Calculated properties

## PbZnS2O8 (space group No. 147), in the BaZnS2O8 lattice
MACE-MPA-0 (machine-learned potential) results
elastic constant C11: 20.49 GPa
elastic constant C12: 50.87 GPa
elastic constant C13: 24.86 GPa
elastic constant C33: 59.14 GPa
elastic constant C44: -91.41 GPa

## C14H26NiO6 (space group No. 2)
PBEsol+SOC results
remark: doubtful
hole mass (harmonic mean over directions): 7.621 m_e

## Ti2W3Sn (space group No. 65)
PET-OMat-S (machine-learned potential) results
volume: 16.8 Å³ per atom

## BeHgZn2Se4 (space group No. 160), +1% axial strain in the [0001] direction
PET-OMat-S+D3(BJ) (machine-learned potential) results
volume: 22.7 Å³ per atom

## Mn6O (space group No. 162)
TM results
density of states within about 0.2 eV of the Fermi level: 1.114 states/eV per atom

## V2MoNi (space group No. 123), at a pressure of 3 GPa
hybrid DFT (HSE06) results
calculated band gap: 0.00 eV

## Co3AgAl4 (space group No. 229)
PBEsol+SOC results
magnetic moment: 0.14 μB per atom

## AuInSTe (space group No. 160)
hybrid DFT (HSE06) results
remark: without LO-TO splitting
highest zone-center phonon: 199 cm⁻¹

## Li4NCl (space group R-3m), +3% biaxial strain in the (10-10) plane, other dimensions held
PBE0@PBE results
calculated band gap: 3.54 eV

## Sn3STe2 (space group Cm)
PET-OMat-S (machine-learned potential) results
formation energy: -0.33 eV per atom

## Sc4InGaN2 (space group No. 187)
DFT (r2SCAN) results
bulk modulus: 113 GPa

## SrCaO2 (space group No. 164)
DFT (r2SCAN) results
formation energy: -2.96 eV per atom

## TaW2 (space group P63/mmc)
DFT (PBEsol) results
density of states within about 0.4 eV of the Fermi level: 0.841 states/eV per atom

## Pd2SbTe3 (space group No. 164)
hybrid DFT (HSE06) results
volume: 24.2 Å³ per atom

## WMn4Al (space group No. 216)
DFT (r2SCAN) results
remark: doubtful
lowest optical phonon at the zone centre (negative if imaginary): 161.0 cm⁻¹

## InAl5As3P3 (space group No. 156), -2.25% axial strain in the [11-20] direction
SevenNet-l3i5 (machine-learned potential) results
volume: 22.7 Å³ per atom

## SrSn2Se3 (space group No. 71), -2.4% axial strain in the [010] direction
DFT (r2SCAN) results
energy relative to the unstrained cell: 7.095 meV/atom
uniaxial stress, positive in tension: -3.388 GPa

## Ag2CuSbSe4 (space group No. 38)
PET-OMAD-S (machine-learned potential) results
volume: 23.3 Å³ per atom

## Cd2SnSSe2 (space group No. 164), in the Pb2SnSSe2 lattice
hybrid DFT (HSE06) results
calculated smallest direct gap: 1.046 eV

## Fe5CoSi2 (space group No. 115)
SOGGA11 results
magnetic moment: 1.17 μB per atom

## Rh8FeCo (space group No. 65)
DFT (r2SCAN) results
lattice constant a: 3.805 Å
lattice constant b: 18.58 Å
lattice constant c: 3.806 Å
density: 11.58 g/cm³
mean distance to the nearest neighbour: 2.631 Å

## C6H10Se6 (space group No. 5), at a pressure of 6 GPa
HSE06+D3(BJ) results
calculated smallest direct gap: 1.672 eV
hole mass (harmonic mean over directions): 1.157 m_e

## PdNi6Ge4 (space group No. 156)
r2SCAN-L results
density of states within about 0.4 eV of the Fermi level: 0.571 states/eV per atom

## Ta5W2 (space group No. 139)
PET-OMAD-S (machine-learned potential) results
shear modulus (Hill average): 52.35 GPa
Young's modulus (Hill average): 144.7 GPa
elastic constant C11: 279.4 GPa
elastic constant C12: 178.8 GPa
elastic constant C13: 162.9 GPa
elastic constant C33: 265.1 GPa

## Fe5InAl4 (space group No. 123)
DFT (PBEsol) results
volume: 12.5 Å³ per atom

## Ta2RuAl3 (space group No. 194)
DFT (r2SCAN) results
density: 9.864 g/cm³
mean distance to the nearest neighbour: 2.649 Å
lattice constant a: 5.118 Å
lattice constant c: 8.074 Å
mean distance from the Ru site to its 6 nearest neighbours: 2.512 Å

## Pt3FeNi4 (space group Pmm2)
DFT (PBEsol) results
bulk modulus: 239 GPa

## A15 Nb3Sn, +2.4% [001] uniaxial strain, lateral dimensions fixed
DFT (r2SCAN) results
mean distance to the nearest neighbour: 2.710 Å
shortest distance from Sn to its first shell of neighbours: 2.979 Å
longest distance from Sn to its first shell of neighbours: 3.005 Å

## Na6AsPS8 (space group Pm), +2% uniaxial strain along [001], other dimensions held
hybrid DFT (HSE06) results
calculated smallest direct gap: 3.407 eV

## RhAl2Cu2 (space group No. 83), biaxially strained by -0.5% in the (001) plane
DFT (PBEsol) results
remark: doubtful
longest distance from Cu to its first shell of neighbours: 2.836 Å

## Co4PtCu (space group No. 25)
DFT (r2SCAN) results
magnetic moment: 1.33 μB per atom

## CsAgO (space group No. 139)
CAM-B3LYP results
volume: 28.3 Å³ per atom
observed: volume = 26.96 Å³/atom (diffraction)